compound  symmetry  system  experiment  method  remark  result
ZrPtSe4  P2/m  +1.12% shear strain between [001] and [010]  -  SevenNet-0+D3(BJ) (machine-learned potential)  without LO-TO splitting  top zone-centre optical mode 206 1/cm
disulfur dichloride  #41  -  -  LDA  doubtful: it relaxed to a cell whose proportions differ from the given one's by over 8%  hole effective mass (harmonic mean over directions) 2.664 m_e
Hf2NbTi5Si8  #25  -  -  MACE-MPA-0 (machine-learned potential)  -  lowest ω_opt(Γ) (< 0 if imaginary) -64.40 1/cm
zinc-blende CdSe  F-43m  -  CdSe (P63mc): volume 28.05 Å³/atom (diffraction)  Stillinger-Weber (force field)  -  cell volume per atom 27.7 A^3/atom
BaPbHf2O6  Amm2  -  -  MACE-MPA-0 (machine-learned potential)  -  ΔH_f -3.13 eV per atom
Pb2HfZrO6  #160  [11-20] axis strained by +1%, remaining dimensions unchanged  -  PBE  -  theoretical E_gap 2.97 eV
NaLiSe  #216  (001) biaxial strain, ε = -2.25%  -  GLLB-SC  -  theoretical minimum direct band gap 5.119 eV
CoPt7Ni6  #12  +0.5% [001] uniaxial strain  -  LDA  -  maximum distance from Ni to its first-shell neighbors 2.681 Å; average transverse strain -0.183 %